PBEsol run on rhombohedral Ni3O6Pt in R3, rhombohedral finished: largest local spin magnetic moment μ_spin = 1.243 Bohr magnetons
PBE0 run on cubic Ba2MnO6Te in Fm-3m, cubic, +1.5% equibiaxial strain in (001) (remark: not the ground state) finished: largest local spin magnetic moment μ_spin = 4.403 Bohr magnetons, total energy per atom referenced to zero strain = 3.538 meV per atom, mean biaxial stress (tension positive) = 2.627 GPa [observed: unstrained Ba2MnO6Te (Fm-3m): ordered moment 4.34 μB (for Mn, 2.1 K, neutron powder diffraction)]
optB88-vdW run on monoclinic Ba2CuNiO4 in C2/m, monoclinic, -1% equibiaxial strain in (001) finished: largest local spin magnetic moment μ_spin = 0.445 Bohr magnetons
r²SCAN+rVV10 run on triclinic Al2MnS2Se2 in P1, triclinic finished: largest local spin magnetic moment μ_spin = 4.365 Bohr magnetons
r²SCAN run on FeGa2S4 in P-42m (remark: not the ground state) finished: largest local spin magnetic moment μ_spin = 3.369 Bohr magnetons
r²SCAN run on cubic NbV in Fd-3m, cubic, constrained to the TaNb lattice (remark: doubtful) finished: largest local spin magnetic moment μ_spin = 1.661 Bohr magnetons
HSE06 run on trigonal HgMg3Mn2Se6 in P3m1, trigonal, constrained to the Mg3Mn2HgS6 lattice finished: largest local spin magnetic moment μ_spin = 4.474 Bohr magnetons
HSE06 run on rhombohedral BiFe2NbO6 in R3, rhombohedral finished: largest local spin magnetic moment μ_spin = 3.690 Bohr magnetons
r²SCAN run on rhombohedral O6PbRuSc2 in R3, rhombohedral, +2% biaxial (0001) strain at constant perpendicular cell length finished: largest local spin magnetic moment μ_spin = 1.300 Bohr magnetons, total energy per atom referenced to zero strain = 11.46 meV per atom, mean biaxial stress (tension positive) = 6.963 GPa
LDA (VWN) run on tetragonal Cu2MnSe4Si in I-42m, tetragonal finished: largest local spin magnetic moment μ_spin = 4.243 Bohr magnetons
SCAN+rVV10 run on triclinic copper metavanadate (CuV2O6) in P-1, triclinic, under uniaxial strain of +1% in the [001] direction finished: largest local spin magnetic moment μ_spin = 0.684 Bohr magnetons [observed: unstrained CuV2O6 (triclinic, P-1): ordered moment 0.7 μB (for Cu, 0 K, powder neutron diffraction with NMR extrapolation)]
rVV10 run on orthorhombic copper metasilicate (CuSiO3) in Pmma, orthorhombic, +1% equibiaxial strain in (001) (remark: not the ground state) finished: largest local spin magnetic moment μ_spin = 0.665 Bohr magnetons, total energy per atom referenced to zero strain = 1.205 meV per atom, mean biaxial stress (tension positive) = 1.632 GPa
r²SCAN run on rhombohedral F6VZn in R-3m, rhombohedral finished: largest local spin magnetic moment μ_spin = 0.832 Bohr magnetons
WC run on monoclinic O4Sr3V in P2/c, monoclinic finished: largest local spin magnetic moment μ_spin = 2.153 Bohr magnetons
MGGAC run on rhombohedral F6NiW in R-3, rhombohedral finished: largest local spin magnetic moment μ_spin = 1.761 Bohr magnetons
PBEsol+SOC run on orthorhombic Cl3FRb2V in Immm, orthorhombic (remark: not the ground state) finished: largest local spin magnetic moment μ_spin = 2.616 Bohr magnetons, maximum magnitude of the site-projected orbital moment = 0.050 Bohr magnetons
LDA run on monoclinic Ag4Ni in C2/m, monoclinic (remark: doubtful) finished: largest local spin magnetic moment μ_spin = 0.000 Bohr magnetons
SCAN run on cubic MnO6Sr2Zr in Fm-3m, cubic (remark: not the ground state) finished: largest local spin magnetic moment μ_spin = 2.661 Bohr magnetons
r²SCAN run on CoSnCl5F in P1 finished: largest local spin magnetic moment μ_spin = 2.611 Bohr magnetons
r²SCAN run on tetragonal HfO6TaV in P4_2nm, tetragonal (remark: doubtful) finished: largest local spin magnetic moment μ_spin = 1.641 Bohr magnetons
mTASK run on VSeBr in P21/m finished: largest local spin magnetic moment μ_spin = 2.317 Bohr magnetons
HISS run on trigonal MnNiPdS6 in P312, trigonal (remark: not the ground state) finished: largest local spin magnetic moment μ_spin = 3.480 Bohr magnetons
HSE06 run on orthorhombic CaCrOSe in Pmn2_1, orthorhombic, constrained to the CaCrOS lattice finished: largest local spin magnetic moment μ_spin = 2.963 Bohr magnetons
PBEsol+SOC run on TiPdTe4 in P-3m1, on the lattice of PtPdTe4 finished: largest local spin magnetic moment μ_spin = 0.364 Bohr magnetons, maximum magnitude of the site-projected orbital moment = 0.002 Bohr magnetons